crystal	space group	system	method	remark	result	measured
NbMo2ReTe8	Pmm2, no. 25	As replacing Te (As_{Te}) (site 4 of 4), site fraction 1/32	r²SCAN+rVV10	-	lattice constant a 3.564 Å; unit-cell edge length b 14.02 Å; unit-cell edge length c 6.148 Å; average bond length at the dopant site (3 nearest neighbors) 2.531 Å; ΔV_atom/V_atom -1.155 %	-
MgNiIn	Pnma, no. 62	(100) surface plane, 17.0 Å thick film	hybrid DFT (HSE06)	doubtful: it includes the strain energy of another functional's geometry	E_surf 1.12 J/m^2	-
Ba2RuFeO6	Fm-3m, no. 225	Os replacing Fe (Os_{Fe}), site fraction 1/4	DFT-PBEsol	not the ground state; doubtful	density of states within about 0.4 eV of the Fermi energy 0.468 states/eV per atom; spin polarization near EF 20.28 %; net spin magnetization integrated over the cell 21.35 μB	-
Pd5Ni	P4/mmm	(101) surface, 7.9 Å film	WC	-	magnetic moment per atom 0.33 μB/atom	-
Ti2Nb4CN5	P1, no. 1	O replacing N (O_{N}) (site 1 of 5), site fraction 1/15	DFT (r2SCAN)	-	density of states within about 0.4 eV of the Fermi energy 0.399 states/eV per atom	-
ZrAg2In	P4mm, no. 99	neutral Ag-on-In antisite defect (Ag_{In}), 32-atom simulation cell, with respect to the elemental phases	PET-OMat-S (machine-learned potential)	-	formation energy E_f 0.33 eV	-
GeS2	P42/nmc	Co substituting for Ge, 1 in 8	MACE-MPA-0+D3(BJ) (machine-learned potential)	-	energy of substitution 1.49 eV	-
CoSn2 (cobalt distannide)	I4/mcm, no. 140	-	DFT-PBEsol	-	density of states within about 0.2 eV of the Fermi energy 0.491 states/eV per atom	-
CsHgTlCl6	P312, no. 149	(11-20) surface plane, 13.7 Å thick film	DFT (r2SCAN)	-	ionization potential (IP) 7.68 eV	-
Sc2Ti2BiSb	I4mm, no. 107	neutral Sb-on-Ti antisite defect (Sb_{Ti}), 30 atoms/cell	DFT (r2SCAN)	-	average outward displacement of the defect's nearest neighbors 0.025 Å; largest displacement of a host atom 0.206 Å	-
FeCo5Al6	Cmmm	(010) surface, 6.0 Å film	hybrid DFT (HSE06)	-	density of states within about 0.2 eV of the Fermi energy 0.230 states/eV per atom; spin polarization near EF 53.51 %; largest local magnetic moment (spin contribution) 2.455 μB	-
Ag3PTe4	Pmn21, no. 31	(100) surface plane, 8.6 Å thick film	SOGGA	doubtful: it includes the strain energy of another functional's geometry	E_surf 0.21 J/m^2	-
CdHgTe2	P3121, no. 152	-	DFT (r2SCAN)	-	lattice constant a 4.609 Å; unit-cell edge length c 21.07 Å	-
HfZr2N	Immm, no. 71	(010) surface plane, 6.6 Å thick film	DFT (r2SCAN)	-	density of states within about 0.2 eV of the Fermi energy 0.730 states/eV per atom	-
IrSn	P-3m1, no. 164	Ta replacing Sn (Ta_{Sn}), site fraction 1/18	DFT (LDA)	doubtful: it includes the strain energy of another functional's geometry	energy of substitution 0.03 eV	-
YCoRuGe2	I-4m2	-	PBEsol+DMFT	-	largest long-lived d-shell local moment in the paramagnetic state 0.102 μB; maximum instantaneous local moment of a d shell 1.443 μB; m*/m_band 1.174	-
Mo2Sb3	C2/m	(100) surface, 17.8 Å film	DFT-PBEsol	-	density of states within about 0.2 eV of the Fermi energy 0.478 states/eV per atom	-
Ba2In2O5	Ima2	Ti substituting for In (4-fold site), 1 in 8	hybrid DFT (HSE06)	-	calculated maximum bandgap in the neighbourhood of the Fermi energy 1.965 eV; calculated energy of the lowest unoccupied state relative to the highest occupied state 0.000 eV	Ba2In2O5 (Ima2): optical gap 2.94 eV (at an unstated temperature, by diffuse reflectance spectroscopy, on a polycrystal)
Cu2AgInTiSe4	P-42m, no. 111	-	SCAN	-	formation energy -0.51 eV atom⁻¹	-
NaGaGeO4	I-4, no. 82	-	hybrid DFT (HSE06)	-	calculated maximum bandgap in the neighbourhood of the Fermi energy 5.227 eV; calculated energy of the lowest unoccupied state relative to the highest occupied state 5.227 eV	-
Pd3Tl2SeS	R3m	-	hybrid DFT (HSE06)	-	longitudinal sound velocity vl (polycrystalline) 2.682 km/s; transverse sound velocity vt of the polycrystalline aggregate 1.042 km/s; elastic Debye temperature θD 128.2 K	-
MgScS2	R-3m	(11-20) surface, 5.4 Å film	DFT-PBEsol	-	density of states within about 0.2 eV of the Fermi energy 0.684 states/eV per atom	-
Sc4Ru3Ga	R-3m	(10-10) surface, 5.2 Å film	WC	-	density of states within about 0.2 eV of the Fermi energy 0.630 states/eV per atom	-
CuTi2Si2	C2/m, no. 12	-	DFT-PBEsol	-	formation energy -0.66 eV atom⁻¹	-